Calculated properties

In experiments on SnO2 (rutile, P42/mnm), the highest zone-centre phonon is 776 cm⁻¹ (B2g Raman). PET-OMat-S (machine-learned potential) gives SnO2 (P3221, no. 154) (remark: without LO-TO splitting) a highest zone-center phonon of 749 cm-1. Experimentally, CdS (P63mc) has a hole mass of 0.8 m_e (wurtzite), a shear modulus of 15 GPa (hexagonal, 293 K, polycrystal average from single-crystal data), a Young's modulus of 45 GPa, a C11 of 90.7 GPa and a C12 of 52.1 GPa (hexagonal (6mm), single crystal). PBE gives wurtzite CdS (P63mc, no. 186) a hole mass (harmonic mean over directions) of 0.339 m_e, a shear modulus (Hill average) of 17.27 GPa, a Young's modulus (Hill average) of 46.75 GPa, an elastic constant C11 of 77.83 GPa and an elastic constant C12 of 44.40 GPa. PBE+D3(BJ) predicts that GaBO2Te (Cc, no. 9) has an electron effective mass of 0.24 m_e. LDA gives CrCuTe2 (P-4m2, no. 115) a volume of 25.7 Å³/atom. PBEsol gives α-WSi2 ((001) biaxial strain, ε = -1.2%) a strain normal to the (001) plane of 0.461 %. PBEsol predicts that CrMoW3N5 (P3m1, no. 156) ([0001] axis strained uniaxially by +1%) (remark: doubtful) has a largest spin moment on one atom of 0.491 μB. PBEsol predicts that Sn4AuPdSb4 (C222, no. 21) ([010] axis strained uniaxially by -1.2%) has a longest distance from Au to its first shell of neighbours of 2.911 Å and a mean transverse strain of 0.360 %. As measured, unstrained FeKSe2 (C2/c) has an ordered moment of 3 μB (powder, for Fe, neutron diffraction). PBEsol predicts that FeKSe2 (C2/c, no. 15) (under biaxial strain of +1.5% in the (001) plane, other dimensions fixed) has a hole mass (harmonic mean over directions) of 0.971 m_e, a largest spin moment on one atom of 2.726 μB, an energy relative to the unstrained cell of 1.348 meV/atom and a mean in-plane stress, positive in tension of 0.612 GPa. AM05 predicts that Pd8In3Bi (P-6m2) has a calculated band gap of 0.00 eV. In the lab, unstrained TiO2 (rutile, P42/mnm) shows a highest zone-centre phonon of 826 cm⁻¹ (single crystal, B2g mode). PBEsol gives TiO2 (P42/nmc, no. 137) (with the lattice vectors of HfO2) (remark: without LO-TO splitting) a highest zone-center phonon of 577 cm-1. r²SCAN predicts that Al2Mg3N4 (C2/c, no. 15) has an electron effective mass of 0.29 m_e. PBE gives Lu2ScIn9 (P-3m1) (-0.8% biaxial strain in the (11-20) plane) a strain normal to the (11-20) plane of 0.650 %. PBE+D3(BJ) gives AgO4I (I-42m) (-1% biaxial strain in the (001) plane) an energy relative to the unstrained cell of 0.880 meV/atom and a mean in-plane stress, positive in tension of -0.715 GPa. r²SCAN predicts that an isolated sheet of SnVSe4 (-1% in-plane uniaxial strain perpendicular to the shortest lattice vector) (remark: doubtful) has a magnetic moment of 0.17 μB/atom. PBEsol gives VAg3O4 (P-1, no. 2) (under biaxial strain of +3% in the (001) plane, other dimensions fixed) (remark: doubtful: it relaxed to a cell whose proportions differ from the given one's by over 8%) an electron effective mass of 1.49 m_e. PBE gives In2Ga3AlN6 (Cm) (+2.4% biaxial strain in the (100) plane, other dimensions held) a hole mass (harmonic mean over directions) of 0.302 m_e, an energy relative to the unstrained cell of 15.41 meV/atom and a mean in-plane stress, positive in tension of 7.731 GPa. HSE06@PBE gives PdSr2O3 (Immm, no. 71) (+2% uniaxial deformation along [001], cell otherwise fixed) a calculated smallest direct gap of 2.329 eV. Experimentally, BiVO4 (Pbcn) has a volume of 13.44 Å³/atom (diffraction). revPBE predicts that BiVO4 (Cmmm) has a volume of 13.3 Å³/atom. In experiments on CaSrSi (Pnma), the volume is 30.63 Å³/atom (diffraction). PBEsol gives CaSrSi (Pnma, no. 62) a volume of 29.3 Å³/atom. GW (G₀W₀@PBE) gives ordered Sc0.25Ga0.5Al0.25N (P3m1, no. 156) (under an applied pressure of 4 GPa) a calculated smallest direct gap of 3.593 eV. PBE gives W4Se7S (Cm) (-3% biaxial strain in the (001) plane) an electron effective mass of 0.42 m_e. Experiment gives NbS2 (3-layer polytype, R3m) a highest zone-centre phonon of 450 cm⁻¹ (Raman spectroscopy). PBE+D3(BJ) predicts that 1T-NbS2 (remark: without LO-TO splitting) has a highest zone-center phonon of 405 cm-1. B3LYP predicts that CuLaS2 (P21/c, no. 14) (under an applied pressure of 4 GPa) has a calculated band gap of 2.64 eV. PBEsol predicts that Ga2BP3 (Imm2, no. 44) has a lowest optical phonon at the zone centre (negative if imaginary) of 102.6 cm⁻¹.